WC run on BaPbH6 in R-3m, No. 166 finished: volume = 13 Å³/atom
DFT (r2SCAN) run on In3GaN4 in P3m1, No. 156 finished: formation energy per atom = -0.2 eV/atom
DFT (PBE) run on GeSiO3, two-dimensional crystal, lattice fixed to that of GeTiO3 finished: E_vac − E_CBM = 2.0 eV
GW (G₀W₀@PBE) run on tetragonal MgF2, +1% equibiaxial strain in (001), other strain components zero finished: theoretical Eg^dir = 11.24 eV [lab value: unstrained MgF2 (P42/mnm): band gap = 12.0 eV]
DFT (r2SCAN) run on C54 RuAl2, under uniaxial strain of -1% in the [100] direction finished: maximum distance from Ru to its first-shell neighbors = 2.697 Å, mean transverse normal strain = 0.204 %
PW91 run on NaLiNb2O6 in R3, No. 146, +0.5% equibiaxial strain in (0001) (remark: doubtful: the k-points may have missed a band edge, or a crossing of bands) finished: electron effective mass = 1.24 mₑ
DFT (PBEsol) run on Sr2SnNbO6 in P4/mmm, No. 123 finished: volume = 13 Å³/atom
DFT (r2SCAN) run on Pb2CdV2O8 in P21/m, No. 11 finished: magnetic moment = 0.0 μB per atom
MACE-MPA-0 (machine-learned potential) run on Ti2W2NiCu3 in I4mm, No. 107 finished: volume = 14 Å³/atom
DFT (PBE) run on In6SbBi5 in Pmm2, No. 25, +2% equibiaxial strain in (001) finished: a = 5.077 Å, b-axis length = 15.23 Å, cell parameter along the c axis = 4.864 Å, crystallographic density Dx = 8.195 g/cc, mean distance to the closest neighbouring atom = 3.146 Å, minimum first-shell distance around In = 3.090 Å
DFT (PBE) run on ZrTi2Si2Ge in Cmmm, No. 65, at p = 5 GPa finished: DOS within ~0.2 eV of EF = 0.541 states/eV per atom
DFT (PBE) run on LuFeCrO4 in R3m, No. 160 finished: formation energy per atom = -2.2 eV/atom
DFT (r2SCAN) run on Cd3HgS4 in P3m1, No. 156 (remark: without LO-TO splitting) finished: highest-frequency Γ mode without LO–TO splitting = 294 cm^-1
DFT (r2SCAN) run on LiBaAs in P-6m2, +1.2% biaxial strain in the (0001) plane finished: volume = 28 Å³/atom
DFT (PBE) run on Mg3CdO4 in P2/m, on the lattice of Mg3ZnO4 finished: modulus of rigidity (Hill average) = 110.3 GPa, polycrystalline Young's modulus (Hill) = 281.1 GPa, Poisson's ratio (Voigt–Reuss–Hill average) = 0.274, longitudinal sound velocity vl (polycrystalline) = 8.177 km s⁻¹, polycrystalline transverse sound velocity = 4.561 km s⁻¹
DFT (PBE) run on CoPtSi2 in P21, -3% biaxial strain in the (001) plane finished: a = 4.449 Å, b-axis length = 4.536 Å, cell parameter along the c axis = 5.102 Å, crystallographic density Dx = 10.01 g/cc, mean distance to the closest neighbouring atom = 2.371 Å, minimum first-shell distance around Pt = 2.452 Å
r2SCAN+D3(BJ) run on W3ReSe2Te6 in Pm, No. 6 finished: volume = 25 Å³/atom
PET-OMat-S (machine-learned potential) run on TiCo in R-3m, No. 166 finished: total-energy difference E − E_P-6m2 = -25.79 meV/atom
SCAN run on delafossite CuAlO2 in R-3m (remark: doubtful) finished: mh* (harmonic average over directions) = 2.239 mₑ [lab value: hole mass = 0.6 m_e (delafossite 3R, single crystal, in the basal plane, 300 K, ARPES)]
DFT (PBEsol) run on ZrMo5N6 in C2/m, No. 12 finished: volume = 10 Å³/atom
vdW-DF-cx run on Sr2GaSbO6 in P4/mcc, No. 124 (remark: doubtful: it includes the strain energy of another functional's geometry) finished: formation energy per atom = -2.4 eV/atom
GFN1-xTB (tight binding) run on zinc-blende InP, +2% equibiaxial strain in (001) finished: lowest q = 0 optical phonon frequency ν_opt (minus sign if imaginary) = 322.0 cm^-1
DFT (PBE) run on HfSnO4 in R-3m, No. 166 finished: formation energy per atom = -2.4 eV/atom
hybrid DFT (HSE06) run on ScGe2GaS5 in P3m1, No. 156 finished: theoretical Eg^dir = 1.275 eV